Task: estimate the GGA-PBEsol result for RuAgO4 in #82.
Answer: calculated bandgap energy 0.00 eV

Q: What does OFR2 give for disilicon dinitride oxide (Si2N2O) in #36?
A: The volume is 11.9 Å^3/atom.
Experiment gives it a volume of 11.70 Å³/atom (diffraction).

Q: What does r²SCAN+D3(BJ) give for Ca2GaAl in R3m (remark: doubtful: differences from other cells or methods may come from unequal k-meshes, smearings or other settings)?
A: The min. optical phonon freq. at Γ (imag. as negative) is 72.16 1/cm.

Q: What does HSE06 hybrid DFT give for ScTiCu4In2 in #123 (remark: without LO-TO splitting)?
A: The highest Γ-point phonon frequency is 248 1/cm.